| compound | symmetry | case | functional | remark | result | measured |
|---|---|---|---|---|---|---|
| Ag4Fe2Mo3O14 | R3m | - | r2SCAN+U | - | calculated energy band gap 0.98 eV | - |
| rhombohedral perovskite AlBiO₃ | - | - | DFT-HSE06 | - | calculated energy band gap 4.06 eV | - |
| Mn₂MgTe₃ | P4/nmm | - | DFT-HSE06 | - | calculated direct gap E_g^dir 1.13 eV; calculated band gap with SOC 0.54 eV | - |
| Co2Sb2Se5 | Pmn21 | - | r2SCAN+rVV10 | the magnetic order is undecided | largest atomic magnetic moment 1.13 Bohr magnetons; saturation magnetization 0.06 T; modulus of the electron spin polarization P(E_F) 76 %; lowest energy among non-FM spin configurations, referenced to FM 0.0 meV per magnetic atom | - |
| RuO₃ | P2₁/c | - | HSE06+D3 | - | cell volume per atom 11.1 Å³ per atom | - |
| ZnCu₇O₆ | C2/m | - | r2SCAN+U | - | cell volume per atom 12.1 Å³ per atom | - |
| TiYGe | Pnma | - | DFT-PBEsol | - | largest atomic magnetic moment 0.63 Bohr magnetons; saturation magnetization 0.20 T; modulus of the electron spin polarization P(E_F) 7 %; lowest energy among non-FM spin configurations, referenced to FM 5 meV per magnetic atom | - |
| Mn2O3(OH) | Pm | - | r2SCAN+U | - | cell volume per atom 9.0 Å³ per atom | - |
| PtLaC₂ | Amm2 | - | DFT-r2SCAN | - | cell volume per atom 15.6 Å³ per atom | - |
| Tm₂S₃ | Pnma | - | DFT-r2SCAN | 4f moments left out | net magnetization 0.00 μB per atom | - |
| RuTi₄Ge | P2₁/m | - | DFT-r2SCAN | - | largest atomic magnetic moment 0.89 Bohr magnetons; saturation magnetization 0.00 T; modulus of the electron spin polarization P(E_F) 0.00 %; lowest energy among non-FM spin configurations, referenced to FM -18 meV per magnetic atom | - |
| Pa₂BiS₆(401) | C2/m | - | r2SCAN+rVV10 | - | vacuum work function 4.85 eV | - |
| PtGaSi2 | Cmcm | - | DFT-r2SCAN | - | crystal density 7.52 g/cm3; decomposition energy (negative if stable) 32 meV atom⁻¹; energy of cohesion 4.86 eV atom⁻¹; DOS(E_F) 0.26 per eV per atom | - |
| SrYAlTiO6 | P21 | - | DFT-r2SCAN | - | cell volume per atom 11.1 Å³ per atom | - |
| TiFe₂O₅ | C2/c | - | r2SCAN+U | - | crystal density 4.74 g/cm3; decomposition energy (negative if stable) 32 meV atom⁻¹ | density 4.81 g/cm³ (monoclinic, V3O5 type, single crystal, directly measured density, not X-ray) |
| Rh₄C₅O₁₄ | P4/nmm | spin polarisation off | r2SCAN+rVV10 | - | cell volume per atom 12.8 Å³ per atom | - |
| Pd₂FeTe₂(001) | P2₁/m | - | DFT-r2SCAN | - | γ_surf 0.20 J m⁻² | - |
| Fe2P | P-62m | - | DFT-r2SCAN | - | net magnetization 1.05 μB per atom | saturation moment per atom 0.9567 μB (hexagonal Fe2P type, magnetisation) |
| GaMn₂ThSi(103) | I4mm | - | DFT-r2SCAN | - | γ_surf 1.40 J m⁻² | - |
| TiGa₂BaO₆ | C2/m | - | DFT-r2SCAN | - | cell volume per atom 11.8 Å³ per atom | - |
| ZrWN2 | Pnma | (110) surface | DFT-r2SCAN | - | γ_surf 2.13 J m⁻² | - |
| BiSc2F3 | P-1 | - | r2SCAN+rVV10 | - | crystal density 5.83 g/cm3; decomposition energy (negative if stable) 57 meV atom⁻¹; energy of cohesion 5.36 eV atom⁻¹; DOS(E_F) 0.06 per eV per atom | - |
| Rh₂MgSb₂ | P3m1 | spin polarisation off | r2SCAN+rVV10 | - | cell volume per atom 18.7 Å³ per atom | - |
| Sc₂BeSiN₄ | P2₁ | - | DFT-r2SCAN | - | shear elastic modulus 94 GPa; elastic modulus 239 GPa | - |
| WVScO₇ | R3̄m | - | r2SCAN+rVV10 | - | formation energy per atom -2.75 eV atom⁻¹ | - |
| Fe2Al9 | P21/c | (10-2) surface | DFT-r2SCAN | - | vacuum work function 4.13 eV | - |
| Co₆Ta₆Si | R3̄m | - | r2SCAN, harmonic | - | lowest Γ-point optical phonon frequency (r2SCAN, negative if imaginary) 71 cm^-1; largest vibrational wavenumber at the Brillouin-zone centre (r2SCAN, LO shift omitted) 416 cm^-1; ω_min at cell-doubling q-points (r2SCAN, negative if imaginary) 47 cm^-1; largest-magnitude imaginary frequency in the r2SCAN phonon spectrum (shown as negative, 0 if none) 0 cm^-1; phonon cutoff frequency from r2SCAN 417 cm^-1; ⟨ω_ph⟩ (r2SCAN) 185 cm^-1 | - |
| GaCu₃Mn₆ | P4mm | - | DFT-r2SCAN | - | net magnetization 0.01 μB per atom | - |
| ordered ScTe₀.₅Se₀.₅ | R3m | - | DFT-r2SCAN | - | net magnetization 0.00 μB per atom | - |
| Ga₃Cr₆CN₂ | Cmcm | - | DFT-r2SCAN | - | formation energy per atom -0.34 eV atom⁻¹ | - |
| Cu₃BiO₄ | Ibam | - | r2SCAN+rVV10 | - | largest atomic magnetic moment 0.51 Bohr magnetons; saturation magnetization 0.00 T; lowest energy among non-FM spin configurations, referenced to FM -74 meV per magnetic atom | - |
| InGdO₂ | R3̄m | - | DFT-r2SCAN | - | net magnetization 0.00 μB per atom | - |